Computed values

When AlB2-type TaB2 in P6/mmm is calculated with DFT (PBE), the volume is 9 Å³ per atom. Experiment gives it a volume of 8.98 Å³/atom (diffraction). When ZnCdCu4O6 in Cm is calculated with DFT (PBE), the volume is 13 Å³ per atom.